First-principles data

Within PBEsol, the zirconium titanium platinum silicide ZrTi₂Pt₃Si₃ (space group P3m1, no. 156) is found to have a frequency of the lowest Γ-point optical mode (negative values denote imaginary frequencies) of 74.44 cm⁻¹, a mean clamped-ion dielectric constant of 17.55 and a long-wavelength index of refraction (isotropic average) of 4.189. Within PBEsol, Ta₃Mn₂ intermetallic (space group R-3m, no. 166) is found to have a frequency of the lowest Γ-point optical mode (negative values denote imaginary frequencies) of 155.1 cm⁻¹. Within LDA, zirconium monogermanide (ZrGe) (space group Cmcm, no. 63) is found to have a frequency of the lowest Γ-point optical mode (negative values denote imaginary frequencies) of 101.3 cm⁻¹. Within GAM, CuSi (space group Immm) (at 10 GPa) is found to have a frequency of the lowest Γ-point optical mode (negative values denote imaginary frequencies) of 69.61 cm⁻¹. Within r²SCAN, NaHgBiF6 (space group P3) is found to have a frequency of the lowest Γ-point optical mode (negative values denote imaginary frequencies) of 55.80 cm⁻¹, a mean clamped-ion dielectric constant of 3.093, a long-wavelength index of refraction (isotropic average) of 1.759 and an optical anisotropy Δn (n_e − n_o) of 0.048. Within vdW-DF2, MoZn₂Ga intermetallic (space group P4/mmm, no. 123) is found to have a frequency of the lowest Γ-point optical mode (negative values denote imaginary frequencies) of 114.2 cm⁻¹. Within HSE06, the zirconium vanadium carbide ZrV₃C₄ (space group Pm-3m, no. 221) is found to have a frequency of the lowest Γ-point optical mode (negative values denote imaginary frequencies) of 188.4 cm⁻¹. Within r²SCAN, In3NAs2 (space group P3m1) is found to have a frequency of the lowest Γ-point optical mode (negative values denote imaginary frequencies) of 36.78 cm⁻¹. Within PBEsol, post-perovskite calcium stannate (under uniaxial strain of +2% in the [100] direction) is found to have a frequency of the lowest Γ-point optical mode (negative values denote imaginary frequencies) of 82.95 cm⁻¹, a mean clamped-ion dielectric constant of 4.402 and a long-wavelength index of refraction (isotropic average) of 2.098. alpha-cristobalite germanium dioxide ((110)-plane biaxial strain: +1%) was studied in PBEsol, where its frequency of the lowest Γ-point optical mode (negative values denote imaginary frequencies) equals 68.03 cm⁻¹, its mean clamped-ion dielectric constant equals 2.962 and its long-wavelength index of refraction (isotropic average) equals 1.721. In the lab, unstrained GeO2 (P42/mnm) shows an electronic permittivity of 4.1 (in the basal plane). In the lab, unstrained GeO2 (phase not stated) shows a refractive index of 2.016 (at 589 nm, 6-coordinate polymorph). Within SevenNet-0 (machine-learned potential), PtCuAl intermetallic (space group P-3m1, no. 164) is found to have a frequency of the lowest Γ-point optical mode (negative values denote imaginary frequencies) of 42.16 cm⁻¹. Within r²SCAN, rocksalt zinc oxide (under uniaxial strain of -1.5% in the [111] direction) is found to have a frequency of the lowest Γ-point optical mode (negative values denote imaginary frequencies) of 243.3 cm⁻¹, a mean clamped-ion dielectric constant of 4.752, a long-wavelength index of refraction (isotropic average) of 2.180 and an optical anisotropy Δn (n_e − n_o) of -0.015. In the lab, unstrained ZnO (P63mc) shows an electronic permittivity of 3.7 (optical frequencies). In the lab, unstrained ZnO (zincite, P63mc) shows a refractive index of 2.008 (at 589 nm) and a size of the birefringence of 0.016 (at 589 nm, natural crystal, 99.63% ZnO).